Calculated properties

We ran r²SCAN on Ta2VSi2 (P4/mbm) and found that its atomic volume is 15 Å³ per atom.

We ran SOGGA on CdSiN2 (I-42d) (-2.4% biaxial strain in the (001) plane) and found that its atomic volume is 12 Å³ per atom.

We ran HSE on La2Rh4NiPdB2 (I4/mmm) (-3% uniaxial strain along [001]) and found that its atomic volume is 15 Å³ per atom.

We ran SevenNet-l3i5 (machine-learned potential) on K2HfTeO6 (Fm-3m) (+2.4% uniaxial strain along [001]) and found that its atomic volume is 13 Å³ per atom.

We ran optB88-vdW on LaSn2Ge2 (P-3m1) and found that its atomic volume is 28 Å³ per atom.

When VMo7 (P4/mmm) is calculated with SOGGA11, the atomic volume is 15 Å³ per atom.

When Ga2Al2P3Sb (C2) (at 6 GPa) is calculated with DFT-LDA, the atomic volume is 20 Å³ per atom.

When AgNCO (Cmcm) is calculated with rVV10, the atomic volume is 15 Å³ per atom.

When BaIr2Pd (R3m) is calculated with MACE-MPA-0 (machine-learned potential), the atomic volume is 24 Å³ per atom.

We ran DFT-LDA on Sc2RuIr (P4/mmm) and found that its atomic volume is 16 Å³ per atom.

We ran BEEF-vdW on TiMo2SiC4 (P3m1) and found that its atomic volume is 12 Å³ per atom.

We ran GFN1-xTB (tight binding) on SiGe7 (P-4m2) (-1% uniaxial strain along [110]) and found that its atomic volume is 24 Å³ per atom.

We ran PET-OMat-S+D3(BJ) (machine-learned potential) on orthorhombic Sb2Se3 (-1% biaxial strain in the (100) plane) and found that its atomic volume is 26 Å³ per atom. When unstrained Sb2Se3 (Pnma) is measured, the volume is 26.92 Å³/atom (diffraction).

We ran rev-vdW-DF2 on BSe (R-3m) (-1% biaxial strain in the (0001) plane) and found that its atomic volume is 16 Å³ per atom.

When Bi2Sb4O8S (P-1) is calculated with BEEF-vdW, the atomic volume is 21 Å³ per atom.

When famatinite Cu3SbS4 (I-42m) is calculated with GGA-PBEsol, the atomic volume is 19 Å³ per atom. In the lab, it shows a volume of 19.49 Å³/atom (diffraction).

We ran GGA-PBEsol on InGa5P3Sb3 (P3m1) and found that its atomic volume is 25 Å³ per atom.

When Tl2Ag2SeTe (P-6m2) is calculated with HISS, the atomic volume is 29 Å³ per atom.

When K2Mg2SbP (P2_1/m) (2 + 2 superlattice) is calculated with AM05, the atomic volume is 29 Å³ per atom.

We ran rVV10 on AsSeI (P2_1/m) and found that its atomic volume is 31 Å³ per atom. When AsSeI (P21/c) is measured, the volume is 30.09 Å³/atom (diffraction).

When AgTlSe2 (R-3m) is calculated with PET-MAD-S 1.6 (machine-learned potential), the atomic volume is 23 Å³ per atom. Experiment gives AgTlSe2 (P-31m) a volume of 28.01 Å³/atom (diffraction).

When RuB (I4_1md) is calculated with PET-OMAD-S (machine-learned potential), the atomic volume is 10 Å³ per atom.

When VMoO5 (P4/n) is calculated with r²SCAN+D3(BJ), the atomic volume is 13 Å³ per atom. As measured, it has a volume of 13.30 Å³/atom (diffraction).

We ran SevenNet-0 (machine-learned potential) on La2Se (Cmc21) and found that its atomic volume is 33 Å³ per atom.

We ran GAM on Fe2Al (P-3m1) and found that its atomic volume is 13 Å³ per atom.

When MgZnGeS4 (I-4) (-2.4% uniaxial strain along [110]) is calculated with optB88-vdW, the atomic volume is 22 Å³ per atom.

When cubic ReO3 (Pm-3m) (at 12 GPa) is calculated with PET-OMAD-S (machine-learned potential), the atomic volume is 13 Å³ per atom. Experimentally, ReO3 (Pm-3m) at ambient pressure has a volume of 13.02 Å³/atom (diffraction).

When RuSn (Pm-3m) is calculated with CHGNet 0.3.0 (machine-learned potential), the atomic volume is 17 Å³ per atom.

We ran GGA-PBEsol on AgCd2GaS4 (Pmn21) and found that its atomic volume is 23 Å³ per atom. Measurements on it find a volume of 23.30 Å³/atom (293 K, diffraction).

When perovskite SrFeO3 (+4.5% uniaxial strain along [001]) is calculated with HSE, the atomic volume is 12 Å³ per atom.

We ran GGA-PBEsol on In2Al3P4Sb (R3m) (-1% biaxial strain in the (11-20) plane) and found that its atomic volume is 24 Å³ per atom.

We ran OFR2 on InAlN2 (P3m1) (at 4 GPa) and found that its atomic volume is 13 Å³ per atom.